hybrid DFT (HSE06) predicts that vacancy-ordered double perovskite HfRb2I6 has a theoretical bandgap energy of 2.96 eV.
r²SCAN+rVV10 predicts that the (110) surface of ZnPo (space group F-43m) has an ionisation energy of 4.88 eV.
DFT (r2SCAN) predicts that Sc2Ra2O5 (space group Ima2, no. 46) has a net magnetic moment μ of 0.00 Bohr magnetons per atom.
DFT (r2SCAN) predicts that a Zn3Au5MnMg(11-20) slab (space group R3m, no. 160) has a ΔE_H* (r2SCAN) of 0.04 eV, an energy of adsorption of CO (r²SCAN meta-GGA) of -0.70 eV and a ΔE(H*) − ΔE(CO*) computed with r2SCAN of 0.75 eV.
r²SCAN+rVV10 gives a MgH2F4(02-21) slab (space group R-3, no. 148) a surface energy of 0.32 J m-2.
DFT (r2SCAN) gives the (112) surface of Pt3Si (space group I4/mcm) a workfunction of 5.16 eV.
DFT (r2SCAN) predicts that Co2TaIn (space group Fm-3m) has a ΔEf of -0.14 eV/atom.
hybrid DFT (HSE06) gives ThOSe (space group P4/nmm, no. 129) a theoretical smallest valence-to-conduction band separation at the same k-point of 1.61 eV. In experiments on it, the band gap is 1.65 eV (single crystal, single-crystal optical absorption).
DFT (r2SCAN) gives AuSr2O2I (space group R-3m, no. 166) a compression modulus of 49 GPa.
r²SCAN+rVV10 predicts that an AlCuGeSe4(001) slab (space group I-4, no. 82) (against: TiO2) has a depth of the valence band maximum below the vacuum level in semilocal DFT of 5.12 eV and an E_vac − E_CBM (semilocal DFT) of 4.31 eV.
DFT (r2SCAN) predicts that thiospinel Ir2CuS4 has a modulus of rigidity of 50 GPa and a Young modulus of 133 GPa.
DFT-PBE gives rocksalt CeTe a theoretical bandgap energy of 0.00 eV.